PBE+D3(BJ) predicts that ScVCl8 (P2, no. 3) (remark: without LO-TO splitting) has a top zone-centre optical mode of 441 cm^-1. SevenNet-0 (machine-learned potential) predicts that BiAl3O6 (R3, no. 146) has a bulk modulus B of 159 GPa. LDA gives Sc2InAlN4 (P2/m, no. 10) a Debye temperature (elastic) of 743.1 K. vdW-DF-cx gives CdHgPBr (Pmm2, no. 25) a theoretical VBM–CBM gap of 0.92 eV. PBEsol predicts that GeSi3C4 (R3m, no. 160) (at 15 GPa) (remark: doubtful: the k-mesh, or the interpolation on it, may be too coarse) has an average DOS within approximately ±0.2 eV of the Fermi level of 0.103 states/eV per atom. PBEsol predicts that CdO (F-43m, no. 216) (+2% biaxial strain in the (110) plane, other dimensions held) has a strain energy of 8.341 meV per atom and a mean in-plane stress (negative in compression) of 4.182 GPa. r²SCAN+rVV10 predicts that GeSb2Se2Te2 (I-4m2, no. 119) (at 2 GPa) has a theoretical VBM–CBM gap of 0.00 eV. HSE06@PBE gives B6P (R-3m, no. 166) (at 3 GPa) a theoretical E_g (direct) of 3.485 eV. PBEsol gives Cr2MnSb3 (P-3m1, no. 164) (+0.5% biaxial strain in the (0001) plane) a mean atomic volume of 19.2 Å³ per atom. PBEsol predicts that La3Ti2AlO9 (P-3m1, no. 164) (+4.5% shear strain between [0001] and [11-20]) has an average DOS within approximately ±0.4 eV of the Fermi level of 0.322 states/eV per atom, an electron spin polarization in an energy window around E_F of 11.02 % and a maximum local spin moment of 0.312 μB. PBEsol predicts that Ti5Ga4 (P6_3/mcm, no. 193) (+1% uniaxial strain along [0001]) has a mean atomic volume of 15.7 Å³ per atom. Experiment gives unstrained Ti5Ga4 (P63/mcm) a volume of 16.21 Å³/atom (diffraction). PBE gives HfNi2Si2 (I4/mmm, no. 139) (+2% biaxial strain in the (001) plane, other dimensions held) an average DOS within approximately ±0.2 eV of the Fermi level of 0.513 states/eV per atom. PBEsol predicts that AlB2 (P6/mmm, no. 191) (-3% biaxial strain in the (0001) plane) has a lattice constant a of 2.911 Å, a c of 3.278 Å, a density of 3.355 g/cm^3, an average nearest-neighbor distance ⟨d_NN⟩ of 1.903 Å, a shortest Al nearest-neighbour distance of 2.348 Å and a d_max from Al to its first coordination shell of 2.348 Å. As measured, unstrained AlB2 (P6/mmm) has a density of 3.19 g/cm³ (298 K). As measured, unstrained AlB2 (hexagonal, P6/mmm) has a = 3.003, c = 3.251 Å. PBE+D3(BJ) predicts that 2H-SnS2 (P-3m1, no. 164) has a mean atomic volume of 22.5 Å³ per atom. PBE+D3(BJ) gives MoSSe (P-3m1, no. 164) a ΔH_f of -0.84 eV/atom. PET-OMat-S (machine-learned potential) predicts that In3AlN3Sb (Pm, no. 6) has a bulk modulus B of 78 GPa.